Simulation summary

Formula, Symmetry, System, Theory, Remark, Calculated band gap [eV], experiment
Ca4H6BrCl, C2/m, "+3% uniaxial strain along [010], other dimensions held", optB88-vdW, -, 1.86, -
C6H11NSe5, P1, at 8 GPa, TPSSh, -, 1.61, -
Mg-Y-Ni compound MgYNi4, "F-43m, cubic", -, DFT-LDA, -, 0.00, -
C7H9NO2S, "P1, triclinic", -, PBEsol+D3, -, 4.07, -
Sn2CrTe2F2, "P-4m2, tetragonal", "(001)-plane biaxial strain: +4.5%, cell clamped out of plane", hybrid DFT (HSE06), not the ground state, 0.00, -
Co-Ni-Cu-Sn compound CoNi2CuSn4, "P3m1, trigonal", +1.12% shear deformation between [0001] and [11-20], DFT-LDA, -, 0.00, -
Fe-Pt-Ni compound Fe3PtNi4, "C2/m, monoclinic", "(010)-plane biaxial strain: -4.5%, cell clamped out of plane", hybrid DFT (HSE06), -, 0.00, -
Ga2Al8P4Sb5As, C2, "+2% biaxial strain in the (001) plane, other dimensions held", M06, -, 1.77, -
As2O3 (arsenious oxide), "R3m, rhombohedral", "uniaxial strain ∥ [1-100]: -3%, transverse dimensions constant", HSE06+D3, -, 4.66, unstrained As2O3 (phase not stated): band gap = 4.0 eV
Ti-Ta-Mo compound TiTa2Mo, "F-43m, cubic", -, hybrid DFT (HSE06), -, 0.00, -
Ti-Ru-Ni-Al compound Ti2Ru3Ni2Al3, "P4mm, tetragonal", -, hybrid DFT (HSE06), -, 0.00, -
Eu-Fe compound EuFe5, "P6/mmm, hexagonal", -, DFT (PBEsol), -, 0.00, -
Ta6IrRh, Pm-3, -, HISS+SOC, -, 0.00, -
zinc aluminum gallium oxide Zn4AlGaO7, "P63/mmc, hexagonal", under biaxial strain of -1.5% in the (0001) plane, hybrid DFT (HSE06), -, 2.99, -
Ta-W-Co compound Ta2W3Co4, "P-3m1, trigonal", using the Ta2W3Mo4 cell parameters, hybrid DFT (HSE06), -, 0.00, -
Ru-Cu-Al compound RuCu3Al3, "R3m, rhombohedral", "uniaxial strain ∥ [11-20]: +2%, transverse dimensions constant", optPBE-vdW, -, 0.00, -
silver cobalt rhodium fluoride AgCoRhF6, "P312, trigonal", -, r2SCANh, -, 2.93, -
BeCdHg4Zn2Te8, "Cm, monoclinic", -, DFT-LDA, -, 0.00, -
LiTaO3, Cmmm, -, DFT (PBEsol), -, 2.34, "LiTaO3 (near-stoichiometric ferroelectric LiTaO3, R3c): optical gap = 4.7 eV (UV-visible-NIR absorption)"
W-Zn-Al compound WZnAl2, "I4/mmm, tetragonal", -, DFT-LDA, -, 0.00, -
B2 NiMn, Pm-3m, -0.5% biaxial strain in the (001) plane, hybrid DFT (HSE06), -, 0.00, "unstrained NiMn (L1_0, P4/mmm): band gap = 0 eV (a metal, no gap)"
Mg3ZnTi2Si2O12, "P1, triclinic", -, LAK, -, 3.88, -
tin lead arsenide SnPbAs2, "R3m, rhombohedral", -, rMS-RPBEl, -, 0.00, -
Al2Se3, Pna21, at 3 GPa, DFT (r2SCAN), -, 1.38, "Al2Se3 (wurtzite, P63mc) at ambient pressure: band gap = 3.1 eV (298 K)"